Computed values

1. RbAlF4 (P4/mbm, #127): r²SCAN volume 14 A^3/atom; vs lab value: volume = 13.84 Å³/atom (diffraction)
2. Be2Zn2P3 (R-3m): r²SCAN volume 16 A^3/atom
3. TiNbAl (P63/mmc, #194): r²SCAN volume 17 A^3/atom
4. PbMoO4 (P4/nbm, #125): r2SCAN+rVV10 volume 15 A^3/atom; vs lab value: PbMoO4 (I41/a): volume = 14.88 Å³/atom (diffraction)
5. rock-salt MnTe (Fm-3m): r2SCAN+rVV10 volume 24 A^3/atom; vs lab value: volume = 26.73 Å³/atom (diffraction)
6. PdAu2O4 (P4/m, #83): PBEsol volume 15 A^3/atom
7. Li3Au (P63/mmc, #194): r²SCAN volume 16 A^3/atom; vs lab value: Li3Au (Fm-3m): volume = 15.64 Å³/atom (diffraction)
8. Y2AlGe2 (Immm, #71): r²SCAN volume 21 A^3/atom
9. Be2PH2Cl3 (C2, #5): r²SCAN volume 18 A^3/atom
10. LiBaP (P-6m2, #187): r2SCAN+rVV10 volume 25 A^3/atom
11. Pt4CdInSi (P4/mmm, #123): PBEsol volume 16 A^3/atom
12. Li2TiTeO6 (Pnn2, #34): HSE06 volume 10 A^3/atom
13. K2ZnH4 (F-43m): r2SCAN+rVV10 volume 15 A^3/atom
14. KLa5Ti5O18 (R3, #146): r²SCAN volume 12 A^3/atom
15. CsMgI3 (P63/mmc, #194): r²SCAN volume 42 A^3/atom
16. SrLaAl4 (R-3m, #166): PBEsol volume 22 A^3/atom